LiAlSi4O10 (P2/c): calculated and measured properties

Volume. Calculations give 13.34 Å³/atom with r²SCAN. Measurements give 13.25 Å³/atom (diffraction).

Density. Calculations give 2.38 g/cm³ with r²SCAN. Experiment gives 2.5 g/cm³ (petalite).